DFT results

Calculations on ZrTaB4 (No. 191) with r2SCAN yield a net magnetization of 0.00 μ_B/atom.
With r2SCAN+rVV10, we obtain for BaAg2Te2 (No. 62) a hole effective mass in the heaviest direction of 1.86 m0, a vertical energy spacing from the valence band edge to the next band below of 0.26 eV, a minimum CB to CB+1 separation ΔE_min around the CBM of 0.00 eV, a smallest energy separation to the next band among states near the valence band maximum of 0.15 eV, an energy of the lowest opposite-spin conduction state above the conduction band minimum of 0.00 eV and a depth of the highest opposite-spin valence state below the valence band maximum of 0.00 eV.
With r2SCAN, we obtain for La3Sb (Pm-3n) a formation enthalpy of -0.59 eV per atom.
With LDA, we obtain for Cs2Sn2O3 (No. 166) a formation enthalpy of -1.64 eV per atom.
With r2SCAN, from the optical spectrum, we obtain for Na2Ta2O5 (No. 131) a Drude plasma frequency of 3.78 eV.
With r2SCAN, we obtain for LaSbO2Cl2 (Cm) a formation enthalpy of -2.39 eV per atom.
With r2SCAN+D4, we obtain for Ti3Te2 (No. 139) a density of 5.93 g/cm³, a decomposition energy (negative if stable) of 70 meV atom⁻¹ and a DOS at EF of 0.66 per eV per atom.
With r2SCAN+rVV10, we obtain for CsTlBr2 (No. 38) a density of 5.40 g/cm³, a decomposition energy (negative if stable) of 42 meV atom⁻¹ and an energy of cohesion of 2.99 eV per atom.
Calculations on RbHSeO3 (No. 2) with r2SCAN yield a density of 3.75 g/cm³, a decomposition energy (negative if stable) of -19 meV atom⁻¹ and an energy of cohesion of 3.64 eV per atom.
Calculations on LiBa2Au (No. 194) with r2SCAN yield a density of 4.95 g/cm³ and an energy of cohesion of 2.69 eV per atom.
With r2SCAN, we obtain for MgSi2O5 (No. 13) a formation enthalpy of -3.00 eV per atom.
Calculations on SrTa2O6 (P-31m) with r2SCAN+rVV10 yield a density of 7.08 g/cm³, a decomposition energy (negative if stable) of 48 meV atom⁻¹ and an energy of cohesion of 7.26 eV per atom.
With r2SCAN+rVV10, we obtain for Li2Ba3AgAs3 (No. 187) a density of 5.16 g/cm³ and an energy of cohesion of 3.57 eV per atom.
Calculations on SrHgTl2 (No. 123) with r2SCAN yield a flat-surface absorptance averaged over the solar spectrum of 16 %, a plasmonic figure of merit −ε′/ε″ at 532 nm of 3.24, a 532 nm reflectivity of 86 %, a light transmittance τv of a layer of thickness 10 nm under daylight illumination of 42 % and a variation of reflectance R with polarisation at 532 nm of 3 points.
Calculations on ScV4C5 (No. 166) with PBEsol, from the Fermi surface yield an average plasma frequency ωp of 3.82 eV.
With HSE06, we obtain for kyawthuite (BiSbO4) (C2/c) a calculated Eg^dir of 4.40 eV, a bandgap calculated with spin–orbit coupling (SOC) of 4.07 eV, a density of 8.26 g/cm³ and a decomposition energy (negative if stable) of -68 meV atom⁻¹.
With PBEsol, we obtain for NaTiTaS4 (No. 10) (wavelength: 633, thickness: 10) a spectrally averaged (700–1350 nm) volume-normalised absorption of a small nanosphere in water of 8.6 μm² per μm³ and an avg. imaginary dielectric constant from band-to-band transitions (800–2500 nm) of 6.3.
With r2SCAN+rVV10, we obtain for TiGe2TeF6 (P1) a formation enthalpy of -2.41 eV per atom.
Calculations on Cs2AgBiBr6 double perovskite with r2SCAN+rVV10 yield an effective mass of electrons of 0.30 m0.
With r2SCAN, we obtain for CaBC5 (C2) a density of 2.44 g/cm³, a decomposition energy (negative if stable) of -9 meV atom⁻¹, an energy of cohesion of 6.84 eV per atom and a DOS at EF of 0.19 per eV per atom.
With PBEsol, we obtain for BaPd2Sn2 (No. 129) (wavelength: 532, thickness: 10) a C* of 25, a flat-surface absorptance averaged over the solar spectrum of 36 %, a light transmittance τv of a layer of thickness 10 nm under daylight illumination of 47 %, a spectral width of the hyperbolic region of 0.00 eV and a variation of reflectance R with polarisation at 532 nm of 1 points.
Calculations on AgIn2Te3I (No. 1) with r2SCAN+rVV10 yield a calculated energy band gap of 1.24 eV.
Calculations on normal spinel Mg2SnO4 (No. 227) with HSE06 yield a calculated energy band gap of 3.77 eV.
In experiments on Rb2Sn2O3 (R-3m), the volume is 23.07 Å³/atom (diffraction). Calculations on Rb2Sn2O3 (No. 166) with r2SCAN+rVV10 yield a volume per atom of 22.7 Å3/atom.
With r2SCAN+rVV10, we obtain for TlIBr (No. 139) a calculated energy band gap of 0.00 eV.
In the lab, Cs2Zn(N3)4 (Pca21) shows a volume of 18.53 Å³/atom (diffraction). Calculations on Cs2Zn(N3)4 (No. 121) with r2SCAN yield a volume per atom of 21.5 Å3/atom.
Calculations on AgI3 (No. 5) with r2SCAN+rVV10 with independent particles and HSE06's gap yield an ε∞ (IPA) of 8.78, a polarization anisotropy of the absorption onset of 0.54 eV and a maximum theoretical power conversion efficiency (PCE) of a solar absorber layer 500 nm thick of 29.9 %.
As measured, LiInS2 (Pna21) has a band gap of 3.59 eV (298 K). As measured, LiInS2 (orthorhombic, Pna21) has a density of 3.54 g/cm³. With HSE06+D3, we obtain for LiInS2 (No. 26) a calculated Eg^dir of 3.18 eV, a density of 3.58 g/cm³ and a decomposition energy (negative if stable) of -40 meV atom⁻¹.
When SrLu2S4 (Pnma) is measured, the density is 5.84 g/cm³ (CaFe2O4 type, X-ray density). Calculations on SrLu2S4 (No. 62) with r2SCAN yield a density of 5.72 g/cm³, a decomposition energy (negative if stable) of -49 meV atom⁻¹ and an energy of cohesion of 5.60 eV per atom.
As measured, HfO2 (tetragonal, P42/nmc) has a density of 10.01 g/cm³ (theoretical density). Calculations on HfO2 (No. 31) with LDA yield a density of 10.83 g/cm³.
Calculations on Cs2O (P-3m1) with DD-r2SCANH with spin-orbit coupling yield a bandgap difference (lowest direct − fundamental, DD-r2SCANH) of 0.63 eV.
Measurements on Rb2S (Fm-3m) find a density of 2.91 g/cm³ (293 K) and a cohesive energy of 189 kcal/mol (antifluorite). With r2SCAN, we obtain for antifluorite Rb2S (Fm-3m) a density of 2.87 g/cm³, a decomposition energy (negative if stable) of -410 meV atom⁻¹ and an energy of cohesion of 2.70 eV per atom.